W2Se3S [Cm, No. 8], ultrathin sheet, 1 ML; DFT-LDA (remark: doubtful); VBM depth below vacuum 5.32 eV
Ga2AsN [P-4m2, No. 115]; RPBE; excess enthalpy over a mechanical mixture of F-43m GaN and F-43m GaAs 315.5 meV atom⁻¹
AlZnScO4 [R3m, No. 160], (11-20) face, 4.8 Å thick film; DFT (PBEsol); E_surf 1.39 J m-2
IrLaP [I41md, No. 109]; DFT (PBEsol); unit-cell edge length a 4.119 angstrom; lattice parameter c 14.21 angstrom; density 9.978 g/cm³; average nearest-neighbor distance 2.609 angstrom; closest atom–atom distance 2.372 angstrom [experiment: a = 4.149, c = 14.278 Å (X-ray diffraction)]